Computed values

At the r2SCAN+D3(BJ) level, Ar (argon) (space group R-3m) (at a pressure of 2 GPa) shows an enthalpy referenced to the body-centred cubic phase of -11.68 meV/atom.
According to PET-OMat-S (machine-learned potential), V15Cr (space group Cmmm) (remark: without LO-TO splitting) has a highest phonon wavenumber at q = 0 (without LO–TO splitting) of 268 cm-1.
At the DFT (PBEsol) level, CdCuGe2P3As (space group P1) shows an electronic DOS in a window of about ±0.2 eV centered on the Fermi energy of 0.472 states/eV per atom.
According to DFT (PBEsol), Cs4RbKAs2 (space group P-6m2) (at the lattice parameters of Cs4RbKSb2) has an electronic DOS in a window of about ±0.2 eV centered on the Fermi energy of 0.639 states/eV per atom.
At the PET-OMat-S (machine-learned potential) level, BaO2 (barium dioxide) (space group I41/amd) (remark: doubtful: it relaxed to a cell whose proportions differ from the given one's by over 8%) shows a cell volume per atom of 26.9 Å3/atom. In the lab, BaO2 (I4/mmm) shows a volume of 16.52 Å³/atom (diffraction).
According to rMGGAC, Hf4AlC2As (space group P-6m2) (at the lattice parameters of Hf4SnC2As) has a theoretical bandgap energy of 0.00 eV.
According to MACE-MPA-0 (machine-learned potential), hcp nickel (space group P63/mmc) has a cell volume per atom of 10.9 Å3/atom. Measurements on Ni (Fm-3m) find a volume of 10.94 Å³/atom (293 K, diffraction).
At the SCAN+rVV10 level, MgCdZnSe3 (space group P63mc) shows a harmonic average of the effective mass of holes over crystal directions of 0.493 m0.
According to HSE06 hybrid DFT, CuFeBr2I2 (space group P1) has a maximum spin magnetic moment on a single atom of 3.930 μB.
According to SevenNet-l3i5+D3(BJ) (machine-learned potential), YGaN2 (space group C2/m) has a cell volume per atom of 12.2 Å3/atom.
At the r2SCAN meta-GGA level, Ba2UAg2S5 (space group C2/m) (remark: doubtful) shows a harmonic average of the effective mass of holes over crystal directions of 1.833 m0.
At the r2SCAN meta-GGA level, TiCoIrAl (space group P4222) shows a lattice parameter a of 5.998 Å, a lattice parameter c of 6.009 Å, a ρ of 10.02 g/cm³ and a mean nearest-neighbour (NN) spacing of 2.579 Å.